Sc2Se (P4/nmm) by DFT (PBEsol) (remark: without LO-TO splitting) → highest phonon wavenumber at q = 0 (without LO–TO splitting) 244 1/cm
RbTlBa2Br6 (R3), on the lattice of KTlBa2Br6 by DFT (PBEsol) (remark: without LO-TO splitting) → highest phonon wavenumber at q = 0 (without LO–TO splitting) 135 1/cm
zirconium(IV) sulfide (R-3m), at 0.5 GPa by HSE06+D3(BJ) (remark: without LO-TO splitting) → highest phonon wavenumber at q = 0 (without LO–TO splitting) 342 1/cm [experiment: ZrS2 (1T trigonal, P-3m1) at ambient pressure: highest zone-centre phonon = 334 cm⁻¹ (300 K, micro-Raman spectroscopy)]
full-Heusler LuPd2Sn, +1.5% shear deformation between [001] and [110] by DFT (PBEsol) (remark: without LO-TO splitting) → highest phonon wavenumber at q = 0 (without LO–TO splitting) 144 1/cm